Simulation summary

According to DFT-LDA, orthorhombic In2AlP2Sb [Imm2, No. 44] has a computed band gap of 0.15 eV.

According to r2SCAN meta-GGA, Cu3CTe [Amm2] (on the lattice of Cu3CSe) has a density of states within about 0.2 eV of the Fermi level of 0.454 states/eV per atom.

Experimentally, Sc3PbB (Pm-3m) at ambient pressure has a volume of 19.75 Å³/atom (diffraction). According to DFT (PBEsol), Sc3PbB [Pm-3m] (at 6 GPa) has a volume of 18.7 Å³/atom.

According to DFT (PBEsol), AlPO4 [I-4] (remark: without LO-TO splitting) has a highest zone-center phonon of 1093 cm-1.